Simulation summary

PBE predicts that Bi_{Te} in manganese ditelluride [Pa-3, cubic] (12.5% Bi) has an a-axis lattice constant of 6.732 Å, an average distance from the dopant site to its 3 nearest neighbors of 2.883 Å and a relative change in volume per atom of 2.314 %.
r2SCAN+D3(BJ) predicts that Sc_{Y} in C1 I1 Y1 [C2/m, monoclinic] (25% Sc) has an a-axis lattice constant of 7.177 Å, a cell length b of 3.840 Å, a unit-cell edge length c of 10.39 Å, an average distance from the dopant site to its 5 nearest neighbors of 2.500 Å and a relative change in volume per atom of -2.933 %.
PBEsol gives a two-dimensional crystal of Hf2 S6 Ti1 an a-axis lattice constant of 3.529 Å, a cell length b of 9.299 Å, an average nearest-neighbour interatomic distance of 2.462 Å, a distance between the outermost atomic planes of 2.940 Å and an average bond length from Ti to its 6 closest atoms of 2.432 Å.
PBEsol predicts that Cd1 Mg1 O2 [P-4m2, tetragonal] has an a-axis lattice constant of 3.383 Å and a unit-cell edge length c of 4.868 Å.
PBEsol gives Ga1 O3 Sc1 [C2/m, monoclinic] an a-axis lattice constant of 12.80 Å, a cell length b of 3.165 Å, a unit-cell edge length c of 5.941 Å, a crystallographic density Dx of 4.595 g/cc, an average nearest-neighbour interatomic distance of 1.889 Å and a lattice parameter β (conventional cell) of 102.3 deg.
Experiment gives Ag3O4 (P21/c) a = 3.579, b = 9.208, c = 5.677 Å (X-ray diffraction, on the paper's own axes). PBEsol predicts that silver(II,III) oxide [P21/c, monoclinic] has an a-axis lattice constant of 3.612 Å, a cell length b of 9.170 Å, a unit-cell edge length c of 5.620 Å, a crystallographic density Dx of 7.145 g/cc, an average nearest-neighbour interatomic distance of 2.027 Å and a lattice parameter β (conventional cell) of 104.6 deg.
PBE predicts that Al1 Cu2 In1 O4 [P-3m1, trigonal] has an a-axis lattice constant of 3.111 Å and a unit-cell edge length c of 11.67 Å.
PBE predicts that O_{N} (site 4 of 4) in Hf1 N3 Ti2 [P2/m, monoclinic] (1 in 12) has an a-axis lattice constant of 5.351 Å, a cell length b of 3.095 Å, a unit-cell edge length c of 7.556 Å, an average distance from the dopant site to its 6 nearest neighbors of 2.250 Å and a relative change in volume per atom of 0.295 %.
r2SCAN+D3(BJ) gives Mo1 S1 Te1 [Cm, monoclinic] an a-axis lattice constant of 27.59 Å, a cell length b of 3.344 Å, a unit-cell edge length c of 5.769 Å and a lattice parameter β (conventional cell) of 101.4 deg.
PBE gives Te_{As} in As1 Ga3 Sb2 [P3m1, trigonal] (1 in 4) an a-axis lattice constant of 4.347 Å, a unit-cell edge length c of 10.59 Å, an average distance from the dopant site to its 4 nearest neighbors of 2.803 Å and a relative change in volume per atom of 3.354 %.
PBEsol gives Al_{Si} (site 5 of 7) in Si1 Sn1 [R3m, rhombohedral] (4.76% Al) an a-axis lattice constant of 4.236 Å, a unit-cell edge length c of 73.00 Å, an average distance from the dopant site to its 4 nearest neighbors of 2.634 Å and a relative change in volume per atom of 0.313 %.
Experimentally, unstrained PtSe2 (trigonal, C6, P-3m1) has a = 3.724, c = 5.062 Å. rev-vdW-DF2 predicts that 1T-platinum diselenide (under +2.4% of biaxial strain in the (0001) plane) has an a-axis lattice constant of 3.862 Å and a unit-cell edge length c of 4.825 Å.
In the lab, NiCr2O4 (Fd-3m) shows a = 8.32 Å (H1_1 (spinel type), diffraction). r2SCAN predicts that nickel chromite [Fd-3m, cubic] has an a-axis lattice constant of 8.294 Å.
PBE predicts that Au substituting for Zn (site 2 of 3) in Cd2Hg3Zn3S8 [P3m1] (16.7% Au) has an a-axis lattice constant of 4.083 Å, a unit-cell edge length c of 26.94 Å, an average distance from the dopant site to its 4 nearest neighbors of 2.468 Å and a relative change in volume per atom of 0.740 %.
PBE gives Al1 In2 N3 [P3m1, trigonal] an a-axis lattice constant of 3.411 Å and a unit-cell edge length c of 16.90 Å.
PBEsol gives Zr substituting for Ti (next to 6 N) in Ti2CN [Pmmm] (16.7% Zr) an a-axis lattice constant of 3.057 Å, a cell length b of 4.319 Å, a unit-cell edge length c of 9.148 Å, an average distance from the dopant site to its 6 nearest neighbors of 2.191 Å and a relative change in volume per atom of 4.955 %.
PBE gives Ga2 In1 P3 [Cmc21, orthorhombic] an a-axis lattice constant of 3.977 Å, a cell length b of 20.76 Å, a unit-cell edge length c of 6.564 Å, a crystallographic density Dx of 4.255 g/cc, an average nearest-neighbour interatomic distance of 2.412 Å and a shortest interatomic distance of 2.376 Å.
PBEsol gives Ge1 Si3 Sn1 [R3m, rhombohedral] an a-axis lattice constant of 4.029 Å and a unit-cell edge length c of 49.50 Å.
PBE gives NiAgCu2Al2 [P4mm] an a-axis lattice constant of 3.037 Å, a unit-cell edge length c of 8.791 Å, a crystallographic density Dx of 7.121 g/cc, an average nearest-neighbour interatomic distance of 2.552 Å and a shortest interatomic distance of 2.483 Å.
As measured, W (Im-3m) has a = 3.159 Å (bcc) and a density of 19.3 g/cm³ (bulk). PBE gives α-tungsten an a-axis lattice constant of 3.186 Å, a crystallographic density Dx of 18.88 g/cc, an average nearest-neighbour interatomic distance of 2.759 Å and an average bond length from W to its 8 closest atoms of 2.759 Å.
Experiment gives GeS (amorphous) a density of 3.31 g/cm³. PBEsol predicts that germanium monosulfide [R3m, rhombohedral] has an a-axis lattice constant of 3.760 Å, a unit-cell edge length c of 9.472 Å, a crystallographic density Dx of 4.496 g/cc, an average nearest-neighbour interatomic distance of 2.556 Å and a shortest interatomic distance of 2.556 Å.
PBE+D3(BJ) predicts that Sc substituting for Hf in HfZrTiSe6 [P3m1] (1 in 4) has an a-axis lattice constant of 3.649 Å, a unit-cell edge length c of 17.84 Å, an average distance from the dopant site to its 6 nearest neighbors of 2.663 Å and a relative change in volume per atom of -0.338 %.
PBEsol gives Al2 Bi1 Sb1 [Pm, monoclinic] an a-axis lattice constant of 7.654 Å, a cell length b of 4.429 Å and a unit-cell edge length c of 10.83 Å.
When MoP (P-6m2) is measured, a = 3.223, c = 3.191 Å (WC type) and the density is 7.34 g/cm³. LDA gives WC-type molybdenum phosphide an a-axis lattice constant of 3.192 Å, a unit-cell edge length c of 3.153 Å, a crystallographic density Dx of 7.575 g/cc, an average nearest-neighbour interatomic distance of 2.425 Å and a shortest interatomic distance of 2.425 Å.